PBEsol run on tetragonal Ti₃Ni₅ (space group P4/mmm), (110)-oriented surface, 10.8 Å slab finished: computed band gap = 0.0 eV
OFR2 run on WMo3S2Te6 (space group Pm), neutral Te vacancy (site 1 of 6), 24-atom cell, from the pure elements (remark: doubtful: it includes the strain energy of another functional's geometry) finished: formation energy = 2.6 eV
r2SCAN+D3(BJ) run on alpha-gallia (space group R-3c), P substitutional on O, 1 in every 24 substituted finished: net spin moment of the cell = 1 μB, largest spin moment on one atom = 0.369 μB
HSE06 run on ordered Hf₀.₅Ti₀.₅S₀.₅Se₁.₅, Ga substitutional on Ti in a sheet, 1 in every 6 substituted finished: computed widest gap near the Fermi level = 0.893 eV, computed gap between filled and empty levels = 0.000 eV
r2SCAN run on SnTe (space group Pnma), sheet, 2 layers finished: computed band gap = 0.6 eV; vs experiment: SnTe (ferroelectric distorted rock salt, 1 unit cell thick, Fm-3m): band gap 1.5 eV (few layers, film, 0.63 nm, (001) face, 4.7 K, scanning tunneling spectroscopy)
HSE06 run on hexagonal Zr₃CoNi₂Al₃ (space group P-62m), (10-10)-oriented surface, 11.7 Å slab finished: work function = 3.7 eV
MACE-MPA-0 (machine-learned potential) run on BaCaAu2As2 (space group P-3m1), neutral Ba interstitial, 24-atom cell, from the pure elements (remark: doubtful: a label or description may not fit the structure that was computed) finished: formation energy = 2.0 eV
PBEsol run on tetragonal SrMnNiGe₂ (space group I-4m2), (100)-oriented surface, 4.1 Å slab finished: work function = 3.3 eV
r2SCAN+D3(BJ)+SOC run on orthorhombic In₃NP₂ (space group Cmc2₁), (110)-oriented surface, 11.5 Å slab (remark: doubtful: it includes the strain energy of another functional's geometry) finished: surface energy = 0.8 J/m2
BLYP run on Mn2B (space group I4/mcm), Mo substituting for Mn, 1 in 16 finished: density of states within about 0.4 eV of the Fermi level = 0.997 states/eV per atom, net spin moment of the cell = 0.048 μB, largest spin moment on one atom = 0.043 μB
HSE06+D3 run on GaTeSiAs (space group P3m1), sheet, 4 layers finished: mean distance to the nearest neighbour = 2.453 Å, height between the outermost atoms = 29.71 Å, mean spacing of the layers = 8.318 Å
rVV10 run on orthorhombic Al₂Se₂Te (space group Immm) finished: density of states within about 0.4 eV of the Fermi level = 0.352 states/eV per atom